DFT results

| crystal | space group | case | method | remark | result | observed |
|---|---|---|---|---|---|---|
| ZnPdZr2 (110) surface | #123 | thickness t = 7.1 Å | DFT (PBEsol) | - | work function 4.09 eV | - |
| HfZr3CN3 | I4mm | O substituting for N (next to 1 Hf and 5 Zr), 8.33% O | DFT (PBEsol) | - | density of states within about 0.4 eV of the Fermi level 0.267 states/eV per atom | - |
| ordered Mg0.25Zn0.75O (100) surface | #44 | thickness t = 3.5 Å | rigid-ion Morse (force field) | - | surface energy 1.12 J/m2 | - |
| LaAsTe | Pnma | - | PET-OMat-S+D3(BJ) (machine-learned potential) | - | energy of formation -1.35 eV/atom | - |
| Ni3Pd3GeSi2 | #143 | - | DFT (PBE) | - | lattice constant a 6.231 Å; lattice constant c 3.511 Å | - |
| ordered Mg0.5Zn0.5O | - | (001)-oriented film, thickness ~11 Å, Hg replacing the outermost Zn atoms | hybrid DFT (HSE06) | - | ionization energy 3.98 eV | - |
| CoIrRu2 | #139 | - | SevenNet-l3i5 (machine-learned potential) | - | volume 13.4 Å³/atom | - |
| FeCo4 | C2/m | (100) surface, 3.6 Å film | DFT (PBEsol) | - | density of states within about 0.2 eV of the Fermi level 1.132 states/eV per atom; spin polarisation near the Fermi level -66.84 %; largest spin moment on one atom 2.669 μB | - |
| PbSnSi4Ge6 | #6 | neutral interstitial Pb, simulation box of 24 atoms | DFT (r2SCAN) | - | density of states within about 0.4 eV of the Fermi level 0.185 states/eV per atom | - |
| MnSi2 | I4/mcm | - | DFT (PBE) | - | density of states within about 0.4 eV of the Fermi level 0.660 states/eV per atom | - |
| Co | Fm-3m | (111) surface, 4.0 Å film | RPBE | doubtful: it includes the strain energy of another functional's geometry | surface energy 2.19 J/m2 | Co (Fm-3m): mean surface energy 2.282 J/m² (high temperature, near melting point) |
| rock-salt lead monoselenide | - | - | DFT (PBE) | - | volume 30.1 Å³/atom | volume 28.45 Å³/atom (120 K, diffraction) |